Calculated properties

At the r2SCAN level, the Hf2NbSi2 (210) surface (#127) shows a specific surface energy of 2.59 J m⁻².
According to r2SCAN, Li2HgSiTe4 (#121) has a largest eigenvalue of κ_lat (r2SCAN, phonon BTE, T = 300 K) of 1.71 W/m·K.
According to r2SCAN+U, Ca3MnO4 (C2/m) has a modulus of rigidity of 74 GPa and a modulus of elasticity in tension of 186 GPa.
According to Meep, on r2SCAN, Cu3NiO6 (Cmmm) has a WGP extinction ratio at 193 nm of 7.1 dB and a pass-axis transmittance of the wire grid at 193 nm of 26 %.
According to r2SCAN's bands fitted to HSE06's (with spin-orbit coupling), Ge3AsP2 (#12) has a bandgap of the input band structure (HSE06 with SOC) of 1.39 eV.
According to r2SCAN, Sc2OsPb (Fm-3m) has a width of the hyperbolic energy window of 0.00 eV, a C* of 5, a lightness index L* of 75, an a* (+ red, − green) of -3, a CIELAB yellow-blue coordinate b* of -4 and a lowest plasma energy E_p over electric-field directions of 3.87 eV.
At the r2SCAN+rVV10 level, Cd4BeIn2Te8 (I-4m2) shows a cell volume per atom of 32.9 Å³ per atom.
In experiments on NaAl5Ti2O12 (Pbam), the volume is 10.28 Å³/atom (diffraction). At the r2SCAN level, NaAl5Ti2O12 (#55) shows a cell volume per atom of 10.2 Å³ per atom.
At the r2SCAN+U level, Zn2Ge3O8 (#186) shows a Γ_4ph/Γ_total of heat-carrying phonons at 300 K (r2SCAN+U, BTE) of 4.4 % and an increase in κ_L for isotopically pure versus natural material at 300 K in r2SCAN+U of 1.8 %.
According to r2SCAN, CuZn2GaS4 (#82) has a formation energy per atom of -0.84 eV per atom.
At the evGW0 from r2SCAN level, beta-CaSiO3 (#2) shows an evGW0 direct band gap of 8.63 eV.
According to r2SCAN, La2GdO3 (#71) has a cell volume per atom of 16.2 Å³ per atom.
According to Boltzmann equation in r2SCAN+U, NaCrO2 (#194) (remark: without scattering by spins) has a ratio of κ_ph along the most conductive direction to that along the least conductive (300 K, Boltzmann equation, r²SCAN+U) of 2.88, a smallest principal value of the r2SCAN+U lattice thermal conductivity tensor at 300 K of 11.5 W/m·K and a κ_l,avg (300 K, phonon BTE, r2SCAN+U) of 25.88 W/m·K.
At the r2SCAN+rVV10 level, the Ta4Nb4Ru (211) surface (#139) shows a work function φ of 4.10 eV.
At the r2SCANh level, ZnInGaSe4 (#82) shows a formation energy per atom of -0.81 eV per atom.
According to PBEsol+DMFT at 600 K with no U on the anions, paramagnetic, at long wavelengths, MgMnSiO4 olivine has a zero-frequency electronic refractive index n(0) within DMFT of 1.75.
At the Boltzmann equation in r2SCAN+rVV10 level, Zn4SeS3 (R3m) shows an off-diagonal share of the lattice thermal conductivity at 300 K from r2SCAN Boltzmann transport of 2.00 %, a ratio of largest to smallest principal lattice thermal conductivity at 300 K from the phonon Boltzmann equation at the r²SCAN level of 1.11, a worst-direction phonon thermal conductivity k_ph at 300 K (Boltzmann transport, r2SCAN) of 17.88 W/m·K, a mean relative spectral width of the phonon modes at 300 K from Boltzmann transport theory at the r²SCAN level of 1.50 % and a mean κ_lat at T = 300 K obtained by solving the phonon Boltzmann equation with r2SCAN force constants of 19.14 W/m·K.
At the r2SCAN level, AgTe3 (#229) shows a modulus of rigidity of 23 GPa and a modulus of elasticity in tension of 62 GPa.
According to r2SCAN, BiCdO3 (#146) has a formation energy per atom of -1.15 eV per atom.
At the PBE0 level, InAsO3 (Pnma) shows a clamped-ion dielectric permittivity ε(∞) of 4.39, a frequency of the softest optical mode at the Brillouin-zone center of 88 cm⁻¹ and a top of the phonon spectrum at Γ with the LO–TO correction applied of 760 cm⁻¹.
According to Meep, on r2SCAN with the gap of HSE06, double perovskite Sr2ScTaO6 (#14) has a flat-lens zone efficiency η under 365 nm illumination of 63.6 %.
According to r2SCAN, AgGaTe2 (I-42d) has a maximum phonon frequency ω_max at the Gamma point (no NAC) of 201 cm⁻¹, a dominant Raman peak position (120–400 cm⁻¹ window) of 126 cm⁻¹, a differential Raman cross-section per unit volume of the most intense peak between 120 and 400 cm⁻¹ of 17584.2 10⁻⁹ per cm and steradian, an area of the dominant Raman band in the 120–400 cm⁻¹ window normalised to the whole-spectrum area of 70 % and a total Raman efficiency S_tot in the 120–400 cm⁻¹ window without LO lines of 22472.5 10⁻⁹ per cm and steradian.
At the r2SCAN level, the CaY2O4 (100) surface (#62) shows a specific surface energy of 1.11 J m⁻².
According to r2SCAN, the ScCu3Al2 (10-13) surface (#194) has a work function φ of 4.05 eV.